Simulation summary

When face-centered cubic platinum is calculated with PET-OMat-S (machine-learned potential), the arithmetic mean of the Voigt and Reuss shear moduli is 46.08 GPa, the aggregate Young's modulus Y (VRH) is 130.2 GPa, the elastic stiffness constant C11 is 277.2 GPa, the elastic stiffness constant C12 is 237.2 GPa and the elastic stiffness constant C44 is 79.70 GPa. In experiments on it, the shear modulus is 61 GPa (polycrystal, 291 K, pure, cast), the Young's modulus is 170 GPa (fcc), the C11 is 346.7 GPa (cubic, single crystal), the C12 is 251 GPa (fcc) and the C44 is 77 GPa (extrapolated to 0 K).
When W3Ta3Co7 in R3m is calculated with PET-OMat-S (machine-learned potential), the arithmetic mean of the Voigt and Reuss shear moduli is 108.4 GPa, the aggregate Young's modulus Y (VRH) is 281.9 GPa, the elastic stiffness constant C11 is 393.2 GPa, the elastic stiffness constant C12 is 154.4 GPa, the elastic stiffness constant C13 is 144.3 GPa and the elastic stiffness constant C33 is 439.5 GPa.
We ran CHGNet 0.3.0 (machine-learned potential) on SrZnO2 (strontium zinc oxide) in P3m1 (external pressure of 0.5 GPa) and found that its arithmetic mean of the Voigt and Reuss shear moduli is 14.60 GPa, its aggregate Young's modulus Y (VRH) is 41.39 GPa, its elastic stiffness constant C11 is 95.62 GPa, its elastic stiffness constant C12 is 72.34 GPa, its elastic stiffness constant C13 is 74.63 GPa and its elastic stiffness constant C33 is 126.4 GPa.
When rock-salt NbC in Fm-3m is calculated with MACE-MPA-0 (machine-learned potential), the arithmetic mean of the Voigt and Reuss shear moduli is 176.4 GPa, the aggregate Young's modulus Y (VRH) is 450.1 GPa, the elastic stiffness constant C11 is 663.5 GPa, the elastic stiffness constant C12 is 170.2 GPa, the elastic stiffness constant C44 is 140.6 GPa and the Poisson's ratio from the Hill-averaged bulk and shear moduli is 0.276. In experiments on NbC (Fm-3m), the shear modulus is 200 GPa (cubic, 293 K), the Young's modulus is 580 GPa, the C11 is 620 GPa (rock salt, single crystal), the C12 is 200 GPa (rock salt, single crystal), the C44 is 150 GPa (rock salt, single crystal) and the Poisson's ratio is 0.22 (298 K).
When Al4N2AsSb in P-42m is calculated with PET-OMAD-S (machine-learned potential), the arithmetic mean of the Voigt and Reuss shear moduli is 31.08 GPa, the aggregate Young's modulus Y (VRH) is 84.57 GPa, the elastic stiffness constant C11 is 168.5 GPa, the elastic stiffness constant C12 is 60.29 GPa, the elastic stiffness constant C13 is 76.16 GPa and the elastic stiffness constant C33 is 146.8 GPa.
When MnCoSb4 in P2/m is calculated with PET-OMat-S (machine-learned potential), the arithmetic mean of the Voigt and Reuss shear moduli is 52.10 GPa, the aggregate Young's modulus Y (VRH) is 130.8 GPa, the Poisson's ratio from the Hill-averaged bulk and shear moduli is 0.255, the longitudinal sound velocity vl (polycrystalline) is 4.439 km/s, the S-wave velocity of the polycrystalline material is 2.546 km/s and the Debye temperature ΘD from the average sound velocity is 306.7 K.
We ran CHGNet 0.3.0 (machine-learned potential) on In2MoO6 in P4_2/mnm and found that its arithmetic mean of the Voigt and Reuss shear moduli is 41.79 GPa, its aggregate Young's modulus Y (VRH) is 113.3 GPa, its elastic stiffness constant C11 is 149.9 GPa, its elastic stiffness constant C12 is 114.9 GPa, its elastic stiffness constant C13 is 104.1 GPa and its elastic stiffness constant C33 is 255.2 GPa.
When InAl5As6 in Pmm2 is calculated with PET-MAD-S 1.6 (machine-learned potential), the arithmetic mean of the Voigt and Reuss shear moduli is 36.99 GPa, the aggregate Young's modulus Y (VRH) is 93.38 GPa, the Poisson's ratio from the Hill-averaged bulk and shear moduli is 0.262, the Vickers hardness predicted by an empirical model is 5.586 GPa, the longitudinal sound velocity vl (polycrystalline) is 5.306 km/s and the S-wave velocity of the polycrystalline material is 3.013 km/s.
When Al6PAs5 in Pm is calculated with GFN1-xTB (tight binding), the arithmetic mean of the Voigt and Reuss shear moduli is 29.36 GPa, the aggregate Young's modulus Y (VRH) is 77.03 GPa, the Poisson's ratio from the Hill-averaged bulk and shear moduli is 0.312, the Vickers hardness predicted by an empirical model is 4.433 GPa, the longitudinal sound velocity vl (polycrystalline) is 5.435 km/s and the S-wave velocity of the polycrystalline material is 2.841 km/s.
We ran MACE-MPA-0 (machine-learned potential) on Ta4CoAl7 in Imm2 and found that its arithmetic mean of the Voigt and Reuss shear moduli is 60.48 GPa and its aggregate Young's modulus Y (VRH) is 160.9 GPa.
We ran PET-OMat-S (machine-learned potential) on K2WAgBr6 in Fm-3m and found that its arithmetic mean of the Voigt and Reuss shear moduli is 6.87 GPa, its aggregate Young's modulus Y (VRH) is 18.83 GPa, its elastic stiffness constant C11 is 35.93 GPa, its elastic stiffness constant C12 is 18.23 GPa, its elastic stiffness constant C44 is 5.80 GPa and its Poisson's ratio from the Hill-averaged bulk and shear moduli is 0.370.
We ran DFT-PBE on zinc-blende Si0.5Ge0.5 in F-43m and found that its arithmetic mean of the Voigt and Reuss shear moduli is 55.32 GPa, its aggregate Young's modulus Y (VRH) is 133.1 GPa, its energy relative to the R3 phase is -144.1 meV/atom, its Poisson's ratio from the Hill-averaged bulk and shear moduli is 0.203 and its Vickers hardness predicted by an empirical model is 8.353 GPa.
We ran DFT (LDA) on TlAlTe2 in I4/mcm and found that its arithmetic mean of the Voigt and Reuss shear moduli is 18.31 GPa, its aggregate Young's modulus Y (VRH) is 46.27 GPa, its elastic stiffness constant C11 is 47.22 GPa, its elastic stiffness constant C12 is 22.54 GPa and its elastic stiffness constant C13 is 20.20 GPa.
We ran SCC-DFTB (tight binding) on hexagonal diamond Si in P63/mmc and found that its arithmetic mean of the Voigt and Reuss shear moduli is 61.86 GPa, its aggregate Young's modulus Y (VRH) is 153.3 GPa, its energy relative to the Cmcm phase is -119.1 meV/atom, its Poisson's ratio from the Hill-averaged bulk and shear moduli is 0.239 and its Vickers hardness predicted by an empirical model is 9.341 GPa. Experiment gives Si (Fd-3m) a shear modulus of 66.6 GPa (isotropic aggregate from single-crystal data), a Young's modulus of 162 GPa and a microindentation hardness of 11.27 GPa. Experiment gives Si (diamond, Fd-3m) a Poisson's ratio of 0.22 (single crystal).
We ran DFT (LDA) on PbSnSe2 in R-3m and found that its arithmetic mean of the Voigt and Reuss shear moduli is 35.70 GPa, its aggregate Young's modulus Y (VRH) is 89.16 GPa, its elastic stiffness constant C11 is 104.2 GPa, its elastic stiffness constant C12 is 27.98 GPa, its elastic stiffness constant C13 is 44.95 GPa and its elastic stiffness constant C33 is 88.29 GPa.
We ran MACE-MPA-0 (machine-learned potential) on LiInTe2 (lithium indium telluride) in R3m and found that its arithmetic mean of the Voigt and Reuss shear moduli is 9.81 GPa, its aggregate Young's modulus Y (VRH) is 25.69 GPa, its elastic stiffness constant C11 is 43.60 GPa, its elastic stiffness constant C12 is 22.10 GPa, its elastic stiffness constant C13 is 11.09 GPa and its elastic stiffness constant C33 is 32.50 GPa.
When wurtzite indium(III) antimonide is calculated with DFT (LDA) (remark: doubtful), the arithmetic mean of the Voigt and Reuss shear moduli is 20.66 GPa, the aggregate Young's modulus Y (VRH) is 54.05 GPa, the elastic stiffness constant C11 is 76.70 GPa, the elastic stiffness constant C12 is 37.72 GPa, the elastic stiffness constant C13 is 25.45 GPa and the elastic stiffness constant C33 is 92.59 GPa. As measured, InSb (F-43m) has a shear modulus of 22.1 GPa (isotropic average of measured elastic constants). As measured, InSb (zincblende, F-43m) has a Young's modulus of 61.9 GPa (isotropic polycrystal average).
When MgCdCo2O4 in Pm is calculated with PET-OMat-S (machine-learned potential) (remark: not the ground state), the arithmetic mean of the Voigt and Reuss shear moduli is 28.66 GPa and the aggregate Young's modulus Y (VRH) is 79.18 GPa.
When InSc2AlN4 in P3m1 is calculated with PET-OMAD-S (machine-learned potential), the arithmetic mean of the Voigt and Reuss shear moduli is 53.23 GPa, the aggregate Young's modulus Y (VRH) is 142.7 GPa, the elastic stiffness constant C11 is 228.8 GPa, the elastic stiffness constant C12 is 116.6 GPa, the elastic stiffness constant C13 is 115.0 GPa and the elastic stiffness constant C33 is 192.4 GPa.
We ran MACE-MPA-0 (machine-learned potential) on IrNi3Si8 in P4/mmm and found that its arithmetic mean of the Voigt and Reuss shear moduli is 45.88 GPa, its aggregate Young's modulus Y (VRH) is 126.2 GPa, its elastic stiffness constant C11 is 226.5 GPa, its elastic stiffness constant C12 is 128.3 GPa, its elastic stiffness constant C13 is 147.1 GPa and its elastic stiffness constant C33 is 226.3 GPa.
We ran DFT-PBEsol on Sr2ZrPbO6 in Fm-3m and found that its arithmetic mean of the Voigt and Reuss shear moduli is 71.08 GPa, its aggregate Young's modulus Y (VRH) is 183.4 GPa, its elastic stiffness constant C11 is 280.7 GPa, its elastic stiffness constant C12 is 78.16 GPa and its elastic stiffness constant C44 is 55.91 GPa.
We ran PET-OMat-S (machine-learned potential) on Fe3Pt2Co3 in P-4m2 and found that its arithmetic mean of the Voigt and Reuss shear moduli is 76.93 GPa, its aggregate Young's modulus Y (VRH) is 198.8 GPa, its elastic stiffness constant C11 is 222.6 GPa, its elastic stiffness constant C12 is 139.7 GPa, its elastic stiffness constant C13 is 124.5 GPa and its elastic stiffness constant C33 is 216.0 GPa.
We ran PET-MAD-S 1.6 (machine-learned potential) on ordered Cs0.5Rb0.5H in R-3m and found that its arithmetic mean of the Voigt and Reuss shear moduli is 9.94 GPa, its aggregate Young's modulus Y (VRH) is 22.92 GPa, its elastic stiffness constant C11 is 22.47 GPa, its elastic stiffness constant C12 is 3.85 GPa, its elastic stiffness constant C13 is 6.06 GPa and its elastic stiffness constant C33 is 22.31 GPa.
When Ru4GeSi3 in R3 is calculated with PET-OMat-S (machine-learned potential), the arithmetic mean of the Voigt and Reuss shear moduli is 82.46 GPa, the aggregate Young's modulus Y (VRH) is 215.7 GPa, the elastic stiffness constant C11 is 319.4 GPa, the elastic stiffness constant C12 is 133.3 GPa, the elastic stiffness constant C13 is 110.3 GPa and the elastic stiffness constant C33 is 335.2 GPa.